First-principles data

Task: estimate the MS1 result for BeMgZn2S4 (space group P-42m, No. 111) ((100) biaxial strain, ε = -1%).
Answer: volume 19 Å³ per atom

Q: What does PET-MAD-S 1.6 (machine-learned potential) give for Ba2CaNbO6 (space group C2/m, No. 12) (-3% [100] uniaxial strain)?
A: The volume is 15 Å³ per atom.

Task: estimate the PET-OMat-S (machine-learned potential) result for Ta2VN3 (space group Ima2).
Answer: volume 11 Å³ per atom

Q: What does r2SCAN+rVV10 give for BaPtBiO6 (space group P312, No. 149)?
A: The volume is 16 Å³ per atom.

Q: What does PET-MAD-S 1.6 (machine-learned potential) give for TaNb3Ni2 (space group Amm2)?
A: The volume is 16 Å³ per atom.

Task: estimate the HSE03 result for Mn2C (space group I4/mcm, No. 140) (remark: doubtful: it relaxed to a cell whose proportions differ from the given one's by over 8%).
Answer: volume 11 Å³ per atom

Q: What does PET-OMat-S (machine-learned potential) give for CdZn2S3 (space group Cc) (at 8 GPa)?
A: The volume is 20 Å³ per atom.

Q: What does BEEF-vdW give for TaMn4Ru (space group F-43m, No. 216) ((111) biaxial strain, ε = +1%)?
A: The volume is 13 Å³ per atom.

Q: What does r²SCAN give for CuAl (space group P2/m, No. 10)?
A: The volume is 13 Å³ per atom.
In the lab, CuAl (C2/m) shows a volume of 14.03 Å³/atom (diffraction).

Q: What does optB86b-vdW give for Al3AsSb2 (space group I-4m2, No. 119)?
A: The volume is 28 Å³ per atom.

Q: What does GGA-PBEsol give for Ti3N (space group R-3c, No. 167)?
A: The volume is 13 Å³ per atom.

Task: estimate the SevenNet-0 (machine-learned potential) result for AgInTe2 (space group C2, No. 5).
Answer: volume 35 Å³ per atom
Experiment gives AgInTe2 (I-42d) a volume of 33.02 Å³/atom (diffraction).